Crystal, Space group, measured, Method, ΔE_f [eV atom⁻¹]
U3Si, Pm-3m, "U3Si (I4/mcm): formation enthalpy = -100 kJ/mol, or -0.27 eV/atom (fluorine bomb calorimetry)", MACE-MPA-0 (machine-learned potential), -0.21